Computed values

monoclinic ordered Ba₀.₂Ca₀.₈S (No. 12), site: Ba by a calculation of Ce³⁺'s light (PBEsol ΔSCF and a learned potential's force constants) → width of each of the two Ce³⁺ emission bands at 300 K 204 meV